Simulation summary

When InP (P63mc) is measured, the band gap is 1.42 eV (nanostructure, 300 K, photoluminescence). When WZ InP is calculated with DFT-PBE, the calculated energy gap is 0.50 eV.
When NSiWZr (R3m) (on the lattice of ZrTaSiN) is calculated with DFT (LDA), the density of states within about 0.2 eV of the Fermi energy is 0.662 states/eV per atom and the ⟨v_F⟩ is 3.253 10⁵ m/s.
We ran PET-OMAD-S (machine-learned potential) on AlAsGaSb (C2/m) (remark: without LO-TO splitting) and found that its highest optical phonon frequency at Γ is 202 cm-1.
We ran MACE-MPA-0 (machine-learned potential) on BiGa₃PSb (Cm) and found that its isotropic shear modulus μ (Hill approximation) is 24.86 GPa and its polycrystalline Young's modulus (Hill) is 64.20 GPa.
We ran PBE+U on Mn₂O₆Pt (P4₂/mnm) and found that its net magnetization is 0.67 Bohr magnetons per atom.
We ran DFT-r2SCAN on GeO₆SiW (P2) (remark: doubtful: it includes the strain energy of another functional's geometry) and found that its formation enthalpy is -2.12 eV atom⁻¹.
We ran DFT-PBE on Cd₂ClP (R3̄m) and found that its ρ is 5.226 g cm⁻³, its average distance from each atom to its closest neighbor is 2.770 Å, its cell length a is 4.047 Å, its lattice constant c is 19.57 Å and its mean distance between the phosphorus site and the 6 closest atoms is 2.677 Å.
We ran GFN1-xTB (tight binding) on GeSi₂ (I4̄m2) (+1% uniaxial strain along [001]) and found that its harmonic mean of the directional hole effective masses is 0.243 mₑ, its energy relative to the unstrained structure is 0.586 meV/atom and its uniaxial tensile stress (negative in compression) is 0.845 GPa.
When TiNi6Al (P4/mmm) is calculated with DFT-PBEsol (remark: doubtful: it includes the strain energy of another functional's geometry), the formation enthalpy is -0.47 eV atom⁻¹.
When KNaTa2O6 (P4/mmm) is calculated with PW91, the calculated energy gap is 2.23 eV.
We ran DFT-PBE on C₂ScV (P6₃/mmc) and found that its atomic volume is 10.7 Å^3/atom.
We ran HSEsol on CdMgO₂ (P3m1) (on the lattice of MgZnO2) and found that its calculated energy gap is 2.33 eV.
We ran PW91 on Sr2GaSbO6 (Fm-3m) and found that its average electron effective mass is 0.20 mₑ.
We ran DFT (LDA) on TiTa (Cmmm) (+1% biaxial strain in the (010) plane, other dimensions held) (remark: doubtful: it includes the strain energy of another functional's geometry) and found that its energy relative to the unstrained structure is 25.35 meV/atom.
Experiment gives CeIr3 (R-3m) a volume of 17.65 Å³/atom (diffraction). We ran PET-OMat-S (machine-learned potential) on CeIr₃ (R3̄m) and found that its atomic volume is 18.1 Å^3/atom.
We ran DFT-PBEsol on BaZrO3 (I4/mcm) (-1.5% uniaxial strain along [001], other dimensions held) and found that its average distance from each atom to its closest neighbor is 2.233 Å and its minimum first-shell coordination distance d_min of Ba is 2.853 Å.
Experiment gives BaF2 (Fm-3m) a volume of 19.86 Å³/atom (diffraction). When cubic BaF₂ (Fm3̄m) is calculated with PBEsol+D3(BJ), the atomic volume is 18.9 Å^3/atom.
When ScInGa2O6 (P3m1) (at 2 GPa) is calculated with DFT-PBE, the calculated energy gap is 2.09 eV.
When C₈GeSi₇ (R3m) (-3% uniaxial strain along [0001]) is calculated with DFT-PBE, the harmonic mean of the directional hole effective masses is 0.595 mₑ, the energy relative to the unstrained structure is 15.96 meV/atom and the uniaxial tensile stress (negative in compression) is -16.02 GPa.
When CN₄Ti₅ (R3̄m) (-2% biaxial strain in the (11-20) plane) is calculated with DFT-PBEsol, the cell length a is 2.951 Å, the lattice constant c is 35.88 Å, the ρ is 5.567 g cm⁻³, the average distance from each atom to its closest neighbor is 2.066 Å, the minimum first-shell coordination distance d_min of C is 2.075 Å and the d_max from C to its first coordination shell is 2.105 Å.
When CdMnO2 (C2/m) is calculated with DFT-PBE, the net magnetization is 0.00 Bohr magnetons per atom.
In the lab, unstrained S2Sn (CdI2 type, P-3m1) shows a smallest direct gap of 2.88 eV (single crystal, forbidden direct transitions, optical absorption). We ran DFT-HSE06 on 2H-S₂Sn (-2.4% biaxial strain in the (0001) plane, other dimensions held) and found that its calculated minimum direct energy gap is 2.715 eV.
In the lab, Ta2O5 (Pmmm) shows a volume of 12.73 Å³/atom (diffraction). When Ta2O5 (Pmmn) is calculated with SevenNet-0 (machine-learned potential), the atomic volume is 14.2 Å^3/atom.
We ran DFT-PBEsol on MnCo2 (P-3m1) and found that its cell length a is 2.422 Å, its lattice constant c is 5.957 Å, its ρ is 9.480 g cm⁻³, its average distance from each atom to its closest neighbor is 2.409 Å, its minimum first-shell coordination distance d_min of Co is 2.409 Å and its d_max from Co to its first coordination shell is 2.469 Å.
When CGe₄Si₄Sn (Cm) is calculated with PET-MAD-S 1.6 (machine-learned potential) (remark: without LO-TO splitting), the highest optical phonon frequency at Γ is 703 cm-1.
We ran DFT-PBEsol on antiperovskite Fe₃NRh (Pm3̄m) (+1% biaxial strain in the (001) plane, other dimensions held) and found that its density of states within about 0.2 eV of the Fermi energy is 1.052 states/eV per atom, its spin polarization near the Fermi level is -21.27 %, its maximum site-projected spin moment is 2.467 Bohr magnetons, its energy relative to the unstrained structure is 3.089 meV/atom and its direction-averaged in-plane stress σ_ip (positive for tension) is 4.619 GPa.
Measurements on unstrained La2O3 (P-3m1) find an electronic permittivity of 4 (from refractive index squared) and a refractive index of 2.03 (at 589 nm). We ran revPBE on hexagonal La2O3 (P-3m1) (+3% biaxial strain in the (0001) plane) and found that its lowest ω_opt(Γ) (< 0 if imaginary) is 92.13 cm-1, its mean electronic dielectric constant ε_∞ is 4.770, its long-wavelength refractive index n_∞ averaged over polarisation directions is 2.184 and its birefringence (n_e − n_o) is -0.001.
When SnGeO4 (Pnc2) (+3% biaxial strain in the (001) plane, other dimensions held) is calculated with PBE0@PBE, the calculated minimum direct energy gap is 3.016 eV.
When Au₂O₃ (Fdd2) is calculated with DFT-PBEsol, the average electron effective mass is 0.93 mₑ.
We ran PET-OMat-S (machine-learned potential) on Ge7Si3 (R3m) (+1.5% uniaxial strain along [0001]) and found that its energy relative to the unstrained structure is 2.150 meV/atom and its uniaxial tensile stress (negative in compression) is 2.013 GPa.
When Al₂O₆PbSr (I4̄2m) is calculated with DFT-HSE06, the calculated minimum direct energy gap is 1.072 eV.
We ran DFT-r2SCAN on HfSi₂W (P4/mmm) (remark: doubtful: it includes the strain energy of another functional's geometry) and found that its formation enthalpy is -0.13 eV atom⁻¹.